Calculated properties

According to r²SCAN, Al2S2Te (space group I41md) has a direction-averaged hole mass mh (harmonic mean) of 1.757 m_e and a median photon energy hν for optical transitions of 6.305 eV. According to GGA-PBEsol, ordered Sc0.5Ga0.5N (space group Pmc21) (remark: doubtful) has a direction-averaged hole mass mh (harmonic mean) of 3.929 m_e. At the r²SCAN level, ordered Ba0.5Sr0.5MgO4 (space group C2) (superlattice, 2/2 stacking) shows a direction-averaged hole mass mh (harmonic mean) of 2.356 m_e. According to r²SCAN, CuAu-ordered CuInS2 has a direction-averaged hole mass mh (harmonic mean) of 0.224 m_e, a shear modulus (VRH average) of 27.16 GPa, a Young's modulus E in the Hill approximation of 72.63 GPa, a C11 of 124.0 GPa, a C12 of 38.38 GPa and a C13 of 62.40 GPa. Experiment gives CuInS2 (roquesite, I-42d) a hole mass of 1.3 m_e (Hall effect). According to HISS+SOC, α-PtO2 (space group P-3m1) has a direction-averaged hole mass mh (harmonic mean) of 2.033 m_e. According to mTASK, ordered RuPSe0.5S0.5 (space group Pc) (superlattice, 2/2 stacking) has a direction-averaged hole mass mh (harmonic mean) of 0.602 m_e. According to GGA-PBEsol, BiSbO4 (space group I41/a) has a direction-averaged hole mass mh (harmonic mean) of 1.543 m_e. At the r²SCAN level, RbZnP (space group P63/mmc) shows a direction-averaged hole mass mh (harmonic mean) of 0.218 m_e, a shear modulus (VRH average) of 28.85 GPa, a Young's modulus E in the Hill approximation of 70.09 GPa, a C11 of 114.0 GPa, a C12 of 30.35 GPa and a C13 of 10.85 GPa. According to GLLB-SC, ordered Mg0.25Cd0.25Hg0.5Se (space group Pmm2) has a direction-averaged hole mass mh (harmonic mean) of 0.186 m_e. According to HSE, ordered CsBa0.5Sr0.5Sb (space group Pccm) (superlattice, 1/1 stacking) has a direction-averaged hole mass mh (harmonic mean) of 1.023 m_e. According to r²SCAN, InSe (space group Pnnm) has a direction-averaged hole mass mh (harmonic mean) of 0.488 m_e and a median photon energy hν for optical transitions of 3.816 eV. When InSe (gamma-rhombohedral, R3m) is measured, the hole mass is 0.17 m_e (along c, quoted measured value from earlier work). At the LMBJ level, ordered Sn0.125Ge0.125Si0.75 (space group I-4) (superlattice, 1/1 stacking) shows a direction-averaged hole mass mh (harmonic mean) of 0.235 m_e. At the MGGAC level, Si4N4SO (space group Cm) (remark: doubtful) shows a direction-averaged hole mass mh (harmonic mean) of 2.097 m_e. According to mBJ, BaSr2TeSeS (space group P1) (superlattice, 1/1 stacking) has a direction-averaged hole mass mh (harmonic mean) of 0.637 m_e. At the TASK level, InGaSe3 (space group R3m) shows a direction-averaged hole mass mh (harmonic mean) of 0.807 m_e. At the SCAN level, NaTaO3 (space group R3c) (remark: doubtful) shows a direction-averaged hole mass mh (harmonic mean) of 4.464 m_e.